{"compound": "FH₄Na₅", "space_group": "R3̄m", "system": "+1% biaxial strain in the (0001) plane", "method": "PBEsol", "calculated smallest direct gap [eV]": 4.106}
{"compound": "MnRhSe₄", "space_group": "C2/m", "method": "rev-vdW-DF2", "formation energy [eV per atom]": -0.42}
{"compound": "Mo2SSe3", "space_group": "Pmn21", "method": "LDA", "remark": "doubtful: it includes the strain energy of another functional's geometry", "energy relative to the P21/m order [meV/atom]": -0.193}
{"compound": "Ca2H3Br", "space_group": "P-3m1", "system": "+1.6% uniaxial strain along [0001]", "method": "LDA", "energy relative to the unstrained cell [meV/atom]": 0.737, "uniaxial stress, positive in tension [GPa]": 1.410}
{"compound": "Y2S3", "space_group": "P21/m", "method": "PBEsol", "volume [Å³ per atom]": 23.9}
{"compound": "CH₇Al₃O", "space_group": "P1̄", "method": "HSE06+BSE", "binding energy of the lowest direct exciton [eV]": 0.945, "energy of the lowest bright exciton [eV]": 2.274}
{"compound": "GaNbO4", "space_group": "C2/m", "experimental value": "GaNbO4 (C2): volume = 12.59 Å³/atom (diffraction)", "method": "PBEsol", "volume [Å³ per atom]": 12.5}
{"compound": "Ge₃NiY₂", "space_group": "P6/mmm", "system": "+1.5% biaxial strain in the (11-20) plane", "method": "PBEsol", "calculated band gap [eV]": 0.00}
{"compound": "Cu₄Pd₃Sn₃", "space_group": "P3m1", "method": "LAK", "remark": "doubtful", "density of states within about 0.2 eV of the Fermi level [states/eV per atom]": 0.442}
{"compound": "Co₃FeNi₃", "space_group": "P6₃/m", "system": "-3.6% biaxial strain in the (0001) plane, other dimensions held", "method": "PBEsol", "density of states within about 0.4 eV of the Fermi level [states/eV per atom]": 0.806, "spin polarisation near the Fermi level [%]": -39.00, "largest spin moment on one atom [μB]": 2.500, "energy relative to the unstrained cell [meV/atom]": 55.69, "mean in-plane stress, positive in tension [GPa]": -25.94}
{"compound": "CHf₂S MAX phase", "method": "PET-MAD-S 1.6 (machine-learned potential)", "volume [Å³ per atom]": 14.9}
{"compound": "LiRh₇", "space_group": "Fm3̄m", "method": "HSE06", "volume [Å³ per atom]": 13.2}